Computed values

## NbGe in F-43m
DFT-PBEsol results
average volume per atom: 24.1 A^3/atom

## Zn2SnGeO6 in R3, +1.2% biaxial strain in the (0001) plane
DFT (LDA) results
average volume per atom: 10.4 A^3/atom

## alpha-titanium in P6₃/mmc, no. 194, uniaxially strained by +0.5% along [1-100]
PET-OMAD-S (machine-learned potential) results
average volume per atom: 16.8 A^3/atom
experiment: unstrained Ti (P63/mmc): volume 17.66 Å³/atom (diffraction)

## tetragonal SnMgSeTe in P4/mmm, no. 123, uniaxially strained by +1.5% along [110]
DFT-PBE results
average volume per atom: 27.5 A^3/atom

## rhombohedral HgCTe₂ in R3m, no. 160
rev-vdW-DF2 results
average volume per atom: 24.1 A^3/atom

## Mo4SSe7 in Cm, +0.8% biaxial strain in the (100) plane
GFN1-xTB (tight binding) results
remark: doubtful: it relaxed to a cell whose proportions differ from the given one's by over 8%
average volume per atom: 20.2 A^3/atom

## rhombohedral ordered In₀.₅GaAl₀.₅O₃ in R3, no. 146
SevenNet-0 (machine-learned potential) results
average volume per atom: 10.4 A^3/atom

## rhombohedral Zn₃Cd₂Mg₂O₇ in R3m, no. 160, (0001) biaxial strain, ε = -1.2%
SevenNet-0 (machine-learned potential) results
average volume per atom: 13.4 A^3/atom

## monoclinic W₃TaS₂Se₆ in Pm, no. 6, uniaxially strained by -1.5% along [001]
PBE+D3(BJ) results
average volume per atom: 19.2 A^3/atom

## orthorhombic MoIrO₄ in Cmmm, no. 65, at p = 15 GPa
DFT-PBE results
remark: not the ground state
average volume per atom: 10.6 A^3/atom

## cubic Ge (germanium) in Ia-3, no. 206, at p = 1 GPa
GFN1-xTB (tight binding) results
average volume per atom: 22.2 A^3/atom
experiment: Ge (Fd-3m) at ambient pressure: volume 22.63 Å³/atom (298 K, diffraction)

## trigonal ordered Cd₀.₅Zn₀.₅Se in P3m1, no. 156
CHGNet 0.3.0 (machine-learned potential) results
average volume per atom: 26.6 A^3/atom

## O3-RhNaO₂, (0001) biaxial strain, ε = -0.75%
PET-OMat-S (machine-learned potential) results
average volume per atom: 11.0 A^3/atom
experiment: unstrained RhNaO2 (R-3m): volume 10.75 Å³/atom (diffraction)

## orthorhombic Mn₃C (trimanganese carbide) in Cmcm, no. 63, at p = 6 GPa
DFT-PBE results
remark: doubtful
average volume per atom: 8.9 A^3/atom

## tetragonal ordered Cs₀.₅Na₀.₅NbO₃ in P4/mmm, no. 123
DFT-PBEsol results
average volume per atom: 13.0 A^3/atom

## orthorhombic GaAuSTe in Fmmm, no. 69, at p = 1 GPa
DFT-PBEsol results
average volume per atom: 20.9 A^3/atom

## rhombohedral SnC (tin carbide) in R3m, no. 160
optB88-vdW results
average volume per atom: 18.4 A^3/atom

## Al2PSb in P-4m2
PBE+D3 results
average volume per atom: 24.7 A^3/atom

## rhombohedral CdSnSSe in R3m, no. 160
PET-OMAD-S (machine-learned potential) results
average volume per atom: 23.0 A^3/atom

## monoclinic ordered Sn₀.₅Si₀.₅O₂ in C2, no. 5
PBEsol+D3 results
average volume per atom: 16.0 A^3/atom

## HfZr3O8 in P-4m2, +1.5% biaxial strain in the (100) plane
PET-OMat-S (machine-learned potential) results
average volume per atom: 11.7 A^3/atom

## monoclinic Pd₃PtGe₂Si₂ in Pm, no. 6, at p = 6 GPa
DFT-PBEsol results
average volume per atom: 14.8 A^3/atom

## hexagonal WAsBr in P-6m2, no. 187
PBE+D3(BJ) results
average volume per atom: 19.2 A^3/atom

## orthorhombic ordered Hf₀.₅Ti₁.₅VN₃ in Pmm2, no. 25
DFT-PBEsol results
average volume per atom: 9.4 A^3/atom